Simulation summary

CdGeP$_{2}$ chalcopyrite, +4.5% biaxial strain in the (001) plane; M06-SX; computed smallest direct gap: 1.410 eV; vs experiment: unstrained CdGeP2 (I-42d): band gap 1.8 eV
rhombohedral Hf$_{5}$Al$_{2}$C$_{3}$ [R$\bar{3}$m]; r²SCAN; density of states within about 0.2 eV of the Fermi level: 0.224 states/eV per atom
LaNiO2 [P4/mmm]; r²SCAN; lattice constant a: 3.947 Å; lattice constant c: 3.375 Å; density: 7.253 g/cm³; mean distance to the nearest neighbour: 2.129 Å; shortest distance from O to its first shell of neighbours: 1.973 Å; longest distance from O to its first shell of neighbours: 1.973 Å; vs experiment: a = 3.958, c = 3.363 Å (infinite-layer tetragonal, 300 K, powder XRD)
trigonal In$_{3}$GaP$_{3}$As [P3m1]; DFT-LDA; formation energy: -0.2 eV/atom
V3Mn5Co3Zn [P3m1], on the lattice of Nb3Mn5Co3Zn; r²SCAN (remark: doubtful); density of states within about 0.4 eV of the Fermi level: 0.902 states/eV per atom; largest spin moment on one atom: 2.608 μB
hexagonal PbTe [P6$_{3}$/mmc]; GFN1-xTB (tight binding); volume: 30 Å³/atom; vs experiment: PbTe (Fm-3m): volume 33.73 Å³/atom (diffraction)
Ti5Ni6Al [Immm], on the lattice of Ti5Ru6Al; r²SCAN; elastic Debye temperature: 353.8 K
C8H28F10N4O2Ti2 [P21/c], at 2.5 GPa; MACE-MPA-0 (machine-learned potential) (remark: not the ground state; without LO-TO splitting); highest zone-center phonon frequency: 3492 cm-1